Al₂W₃Ta₂ (R3̄m) was studied in PET-OMat-S (machine-learned potential), where its volume equals 16 Å³ per atom.

Within HSE06, Ca2LaIn9 (I4/mmm) (I4/mmm order with 67% unlike pairs) is found to have a calculated band gap of 0.0 eV.

Within rev-vdW-DF2, 1T-TiSe₂ (at 4 GPa, started as P-3c1) is found to have a volume of 20 Å³ per atom. Experiment gives TiSe2 (P-3m1) at ambient pressure a volume of 21.60 Å³/atom (diffraction).

Within PET-MAD-S 1.6 (machine-learned potential), BaLuTe2Br (P4/mmm) is found to have a shear modulus (Hill average) of 19.93 GPa, a Young's modulus (Hill average) of 51.34 GPa, an elastic constant C11 of 82.77 GPa, an elastic constant C12 of 18.93 GPa, an elastic constant C13 of 16.09 GPa and an elastic constant C33 of 96.02 GPa.

scheelite-type MoBaO₄ (+3% biaxial strain in the (001) plane) was studied in HSE06+BSE, where its binding energy of the lowest direct exciton equals 2.076 eV, its energy of the lowest bright exciton equals 3.916 eV and its refractive index at 589 nm with excitons equals 1.927.

Within PBEsol, W4CoRhAl6 (P-3m1) is found to have a calculated band gap of 0.0 eV.

Within rVV10, C₆H₇N₃OS (P2₁/c) is found to have a volume of 10 Å³ per atom. In experiments on it, the volume is 9.96 Å³/atom (294 K, diffraction).

Within PBEsol, SnAl₂ZnN₄ (Pm) (-1% biaxial strain in the (001) plane) is found to have a calculated smallest direct gap of 0.832 eV.